Computed values

[r²SCAN+rVV10] chalcopyrite copper indium telluride: ΔE_rxn for Te(s) release = 0.45 eV per Te atom, first-step mass loss due to Te release = 29.4 %
[DFT (PBE)] C14 Laves phase GdOs₂: maximum local magnetic moment = 6.97 μB, μ_0M = 1.44 T, Fermi-level spin polarization magnitude = 6 %, E(lowest non-FM order) − E(FM) = 4 meV per magnetic atom [experimental value: saturation moment per atom = 2.23 μB (MgZn2 type, 0 K)]
[DFT (PBE)] Co3 Mg1 Nb2 Sb3 in P3m1: D_calc = 7.75 g/cm³, energy above the convex hull of competing phases = -106 meV/atom, E_coh per atom = 4.65 eV per atom, total DOS at the Fermi energy = 0.23 per eV per atom
[r2SCAN meta-GGA] Fe1 Ga1 Mn1 S4 in I4̄: heat of formation = -0.8 eV per atom
[r2SCAN meta-GGA] GdNi4Au in F-43m: heat of formation = -0.3 eV per atom
[HSE06+D3] AgBiOS in P4/nmm: volume = 17 Å^3/atom
[HSE06 hybrid DFT] Fe1 O4 Sr2 in Cmce: HSE06 band gap = 1.20 eV
[r²SCAN+rVV10] F1 La1 Mn1 Sn1 in P4/nmm: total magnetic moment per atom = 0.0 μB per atom
[DFT (PBE)] Hf3 Lu2 O12 Sc2 in P1: volume = 12 Å^3/atom
[r2SCAN meta-GGA] K2 Mn3 S4 in Ibam: D_calc = 2.76 g/cm³, E_coh per atom = 3.77 eV per atom [experimental value: K2 Mn3 S4 (orthorhombic): density = 2.85 g/cm³ (single crystal, pycnometry)]
[DFT (PBE)] Hf1 Nb2 Te2 Zr1 in P4mm: total magnetic moment per atom = 0.0 μB per atom
[r²SCAN+U] Co2 F8 Li1 in P1̄: heat of formation = -2.1 eV per atom
[r2SCAN meta-GGA] Hf1 O1 Se1 in P2₁3: total magnetic moment per atom = 0.0 μB per atom
[r2SCAN meta-GGA] Ni1 Sb4 Sc4 in P1̄: theoretical energy band gap = 0.0 eV
[HSE06 with spin-orbit coupling] silver bismuth telluride in R3̄m: offset of the smallest direct gap above the band gap from the HSE06 hybrid functional with spin-orbit interaction = 0.39 eV
[HSE06+D3] palladium(II) chloride in C2/c: heat of formation = -0.6 eV per atom [experimental value: PdCl2 (phase not stated): formation enthalpy = -45.4 kcal/mol (298 K)]
[DFT (PBE)] Co2 La1 Pt3 in P6/mmm: D_calc = 13.47 g/cm³, energy above the convex hull of competing phases = 131 meV/atom, E_coh per atom = 5.64 eV per atom, total DOS at the Fermi energy = 1.43 per eV per atom
[the learned potential PET-OMATPES, at its own relaxed structure and not DFT's] Cl4 Cr1 F1 V1 in C2/c: volume after relaxation with a machine learning potential = 23.63 Å^3/atom, E_f (MLIP energies, MLIP-relaxed geometries) = -1.857 eV per atom, energy relative to competing phases from a machine-learning potential at its own optimized geometries = 61 meV/atom
[r2SCAN meta-GGA] B2 C6 Ca1 in F222: D_calc = 2.14 g/cm³, energy above the convex hull of competing phases = 20 meV/atom, E_coh per atom = 6.90 eV per atom, total DOS at the Fermi energy = 0.003 per eV per atom
[DFT (PBE)] Lu4 O11 P2 in P1: theoretical smallest valence-to-conduction band separation at the same k-point = 3.61 eV
[r2SCAN meta-GGA] Ce1 Co1 Si3 in I4mm: D_calc = 5.87 g/cm³, energy above the convex hull of competing phases = -29 meV/atom, E_coh per atom = 5.19 eV per atom, total DOS at the Fermi energy = 0.58 per eV per atom
[optB86b-vdW] Bi1 I2 Li1 Po1 in R3m: total magnetic moment per atom = 0.0 μB per atom
[r²SCAN+U] Fe4 K13 O17 in P1̄: theoretical smallest valence-to-conduction band separation at the same k-point = 0.56 eV
[TASK] lithium metaborate in I4̄2d: theoretical energy band gap = 9.8 eV [experimental value: LiBO2 (P21/c): optical gap = 7.56 eV (vacuum-UV transmission cutoff)]
[r2SCAN meta-GGA] Bi1 K1 O2 in C2/c: heat of formation = -1.5 eV per atom
[a test of r²SCAN's magnetic order (no splitting calculated)] Co1 Ge1 Na2 O4 in Pc: mean AM spin splitting at the HSE06 level = 0.000 eV
[DD-RSH-CAM with spin-orbit coupling] Al2 N4 Sn1 Zn1 in I4̄: theoretical difference between the lowest direct and fundamental band gaps (E_dir − E_g) in DD-RSH-CAM = 0.00 eV
[r2SCAN meta-GGA] Co3 Fe1 P2 in Pmn2₁: heat of formation = -0.4 eV per atom
[DD-r²SCANH] Li1 O6 Sc1 Si2 in Pbcn: theoretical energy band gap = 9.2 eV
[G₀W₀@r²SCAN] AgGaP2Se6 in P-31c, start: r²SCAN: minimum direct G0W0 band gap (r2SCAN starting point) = 1.49 eV, lowest direct bandgap relative to the fundamental bandgap (one-shot GW from r2SCAN) = 0.06 eV [experimental value: AgGaP2Se6 (α, orthorhombic, Pbca): band gap = 2.6 eV]
[DFT (PBE)] Be1 Cl4 In2 in P2₁: D_calc = 2.99 g/cm³, energy above the convex hull of competing phases = -27 meV/atom, E_coh per atom = 3.16 eV per atom
[r²SCAN+U] Cu1 F4 Mn1 in P2/c: maximum local magnetic moment = 4.12 μB, μ_0M = 0.58 T, E(lowest non-FM order) − E(FM) = -90 meV per magnetic atom